First-principles data

At the SevenNet-l3i5 (machine-learned potential) level, a bromine-for-oxygen substitution (site 6 of 6) in trigonal MgZnO2 (space group P3m1) (1-in-18 replacement) shows a substitution energy of 2.40 eV. According to DFT-PBEsol, monoclinic Li2H2SeO5 (space group P21) has a volume of 11.2 Å³/atom. Experiment gives Li2H2SeO5 (P21) a volume of 11.30 Å³/atom (293 K, diffraction). At the r2SCAN+rVV10 level, Heusler ZrCo2Sn(110) surface (4.4 Å thin film) (remark: doubtful) shows a work function of 3.93 eV. According to DFT-PBE, trigonal Mg2CdZnO4(11-20) surface (space group P3m1) (6.7 Å thin film) has an electron affinity of 4.05 eV.